formula  symmetry  case  experiment  functional  remark  result
cubic HgTe  F-43m, No. 216  constrained to the CdTe lattice  unstrained HgTe (F-43m): shear modulus 14.7 GPa, Young's modulus 39.4 GPa (290 K, Hill average from single-crystal stiffnesses), C44 21.1 GPa (single crystal), Poisson's ratio 0.35 (290 K, Hill average from single-crystal stiffnesses); unstrained HgTe (zincblende, F-43m): C11 54.8 GPa (290 K), C12 38.1 GPa (290 K)  DFT-PBE  doubtful  arithmetic mean of the Voigt and Reuss shear moduli 12.53 GPa; Hill-averaged Young's modulus 33.79 GPa; single-crystal elastic constant C11 46.35 GPa; single-crystal elastic constant C12 32.61 GPa; single-crystal elastic constant C44 18.72 GPa; Hill-averaged Poisson ratio 0.349
Mn5FeSn2  Amm2, No. 38  -  -  PET-OMat-S (machine-learned potential)  -  arithmetic mean of the Voigt and Reuss shear moduli 81.29 GPa; Hill-averaged Young's modulus 210.8 GPa
Ga3PAs2  Imm2, No. 44  constrained to the In3PAs2 lattice  -  MACE-MPA-0 (machine-learned potential)  -  arithmetic mean of the Voigt and Reuss shear moduli 27.12 GPa; Hill-averaged Young's modulus 54.57 GPa; Hill-averaged Poisson ratio 0.006; isotropic aggregate VP 3.798 km/s; S-wave velocity of the polycrystalline material 2.677 km/s; elastic Debye temperature θD 283.0 K
ordered In0.5Al0.5N  P4/mmm, No. 123  -  -  PET-OMat-S (machine-learned potential)  -  arithmetic mean of the Voigt and Reuss shear moduli 121.3 GPa; Hill-averaged Young's modulus 299.1 GPa; single-crystal elastic constant C11 377.7 GPa; single-crystal elastic constant C12 45.16 GPa; single-crystal elastic constant C13 135.9 GPa; single-crystal elastic constant C33 292.7 GPa
HgGaAl4Se8  F-43m, No. 216  -  -  PET-OMat-S (machine-learned potential)  -  arithmetic mean of the Voigt and Reuss shear moduli 21.54 GPa; Hill-averaged Young's modulus 57.33 GPa; single-crystal elastic constant C11 72.20 GPa; single-crystal elastic constant C12 48.71 GPa; single-crystal elastic constant C44 32.30 GPa; Hill-averaged Poisson ratio 0.331
MoMn6Co  P-6m2, No. 187  -  -  MACE-MPA-0 (machine-learned potential)  -  arithmetic mean of the Voigt and Reuss shear moduli 45.74 GPa; Hill-averaged Young's modulus 124.2 GPa; single-crystal elastic constant C11 219.1 GPa; single-crystal elastic constant C12 145.4 GPa; single-crystal elastic constant C13 71.42 GPa; single-crystal elastic constant C33 291.6 GPa
Pb2SnTiO6  P4mm, No. 99  -  -  SevenNet-l3i5 (machine-learned potential)  doubtful: the cell is unstable against strain in DFT  arithmetic mean of the Voigt and Reuss shear moduli 47.32 GPa; Hill-averaged Young's modulus 122.2 GPa; single-crystal elastic constant C11 235.4 GPa; single-crystal elastic constant C12 71.12 GPa; single-crystal elastic constant C13 73.72 GPa; single-crystal elastic constant C33 86.27 GPa
Mg3Bi2  P-3m1, No. 164  constrained to the Mg3Sb2 lattice  unstrained Mg3Bi2 (P-3m1): shear modulus 13.4 GPa (resonant ultrasound spectroscopy), Young's modulus 36 GPa (by resonant ultrasound spectroscopy)  DFT-PBE  doubtful  arithmetic mean of the Voigt and Reuss shear moduli 17.23 GPa; Hill-averaged Young's modulus 46.57 GPa; single-crystal elastic constant C11 74.23 GPa; single-crystal elastic constant C12 52.31 GPa; single-crystal elastic constant C13 32.94 GPa; single-crystal elastic constant C33 85.04 GPa
ordered Hf0.75Ti0.25S2  P2/m, No. 10  -  -  SevenNet-l3i5+D3(BJ) (machine-learned potential)  -  arithmetic mean of the Voigt and Reuss shear moduli 30.62 GPa; Hill-averaged Young's modulus 75.02 GPa; Hill-averaged Poisson ratio 0.225
cubic BaZrO3  Pm-3m  started as P4mm  shear modulus 97.2 GPa (polycrystal, 96% dense, 298 K), Young's modulus 243 GPa  DFT-PBE  -  arithmetic mean of the Voigt and Reuss shear moduli 91.38 GPa; Hill-averaged Young's modulus 227.5 GPa; single-crystal elastic constant C11 288.3 GPa; single-crystal elastic constant C12 78.84 GPa; single-crystal elastic constant C44 83.43 GPa
MnFeSi4  I422, No. 97  -  -  MACE-MPA-0 (machine-learned potential)  -  arithmetic mean of the Voigt and Reuss shear moduli 68.69 GPa; Hill-averaged Young's modulus 176.9 GPa; single-crystal elastic constant C11 260.6 GPa; single-crystal elastic constant C12 99.13 GPa; single-crystal elastic constant C13 82.27 GPa; single-crystal elastic constant C33 209.7 GPa
In2GaAlS6  P-6m2  -  -  DFT-PBEsol  -  arithmetic mean of the Voigt and Reuss shear moduli 30.07 GPa; Hill-averaged Young's modulus 80.47 GPa; single-crystal elastic constant C11 117.0 GPa; single-crystal elastic constant C12 82.74 GPa; single-crystal elastic constant C13 48.33 GPa
TiV2Si6  C222, No. 21  -  -  PET-OMAD-S (machine-learned potential)  -  arithmetic mean of the Voigt and Reuss shear moduli 121.6 GPa; Hill-averaged Young's modulus 291.5 GPa; Hill-averaged Poisson ratio 0.199; isotropic aggregate VP 8.425 km/s; S-wave velocity of the polycrystalline material 5.165 km/s; elastic Debye temperature θD 724.1 K
wurtzite InSb  -  -  InSb (zincblende, F-43m): shear modulus 24.2 GPa (isotropic polycrystal average), Young's modulus 61.9 GPa (isotropic polycrystal average)  WC  doubtful  arithmetic mean of the Voigt and Reuss shear moduli 18.06 GPa; Hill-averaged Young's modulus 47.56 GPa; single-crystal elastic constant C11 68.48 GPa; single-crystal elastic constant C12 35.90 GPa; single-crystal elastic constant C13 24.03 GPa; single-crystal elastic constant C33 83.46 GPa
zinc-blende BP  F-43m  -  shear modulus 157 GPa (polycrystal, derived from nanoindentation modulus and X-ray bulk modulus), Young's modulus 324 GPa, C11 315 GPa (cubic, single crystal, 298 K), C12 100 GPa (zincblende, 298 K, Brillouin scattering), C44 160 GPa (293 K)  WC  -  arithmetic mean of the Voigt and Reuss shear moduli 163.5 GPa; Hill-averaged Young's modulus 371.4 GPa; single-crystal elastic constant C11 347.3 GPa; single-crystal elastic constant C12 81.24 GPa; single-crystal elastic constant C44 187.7 GPa
BaSrZr2O6  P4/mmm, No. 123  -  -  DFT-PBEsol  -  arithmetic mean of the Voigt and Reuss shear moduli 95.21 GPa; Hill-averaged Young's modulus 239.2 GPa; single-crystal elastic constant C11 331.3 GPa; single-crystal elastic constant C12 80.69 GPa; single-crystal elastic constant C13 78.69 GPa